First-principles data

Formula	Symmetry	Theory	Remark	Volume [Å³/atom]	experimental value
Mo2C	Pbcn	BEEF-vdW	-	12.6	-
Ti3Na2O7	P21/m, no. 11	HSE06+D3	-	11.6	volume 12.16 Å³/atom (diffraction)
Pd2MnSn	Fm-3m	B3LYP	-	17.4	volume 16.25 Å³/atom (diffraction)
Sn3Hf5	P63/mcm, no. 193	r²SCAN+D4	-	21.7	volume 22.19 Å³/atom (diffraction)
cubic NbC	-	PET-OMat (a learned potential that was trained on PBE), at its own relaxed structure and not DFT's	-	11.4	volume 11.16 Å³/atom (diffraction)
CeCoIn5	P4/mmm	r²SCAN+rVV10	-	22.6	volume 22.80 Å³/atom (diffraction)
Fe2BP3O12	P63/m, no. 176	HSEsol	-	11.4	volume 11.49 Å³/atom (293 K, diffraction)
Ta2MgBa3O9	P-3m1, no. 164	rev-vdW-DF2	-	13.7	volume 13.65 Å³/atom (diffraction)
orthorhombic HfPbO3	Pbam, no. 55	r²SCAN	-	14.1	volume 13.97 Å³/atom (diffraction)
Mo10Ag6O33	P-1, no. 2	B3LYP	it relaxed far from the starting structure	15.4	volume 13.71 Å³/atom (diffraction)
chalcopyrite InCuS2	I-42d, no. 122	r²SCAN	-	21.2	volume 21.04 Å³/atom (diffraction)
tetragonal PdS	-	r²SCAN+rVV10	-	17.2	volume 17.08 Å³/atom (diffraction)